DFT results

| compound | symmetry | case | theory | remark | V/N [Å^3/atom] | expt. |
|---|---|---|---|---|---|---|
| rhombohedral SrSnTe2 | R-3m | - | mBEEF | - | 36 | - |
| tetragonal LaZr2Ir2 | I4/mmm | - | PET-MAD-S 1.6 (machine-learned potential) | - | 23 | - |
| monoclinic TiSe2I2 | C2/m | - | rVV10 | - | 31 | - |
| SnO | Pca21 | at 4 GPa | r2SCAN+rVV10 | doubtful: the cell's symmetry or starting geometry may have kept it from a lower structure | 16 | SnO (P4/nmm) at ambient pressure: volume = 18.13 Å³/atom (296 K, diffraction) |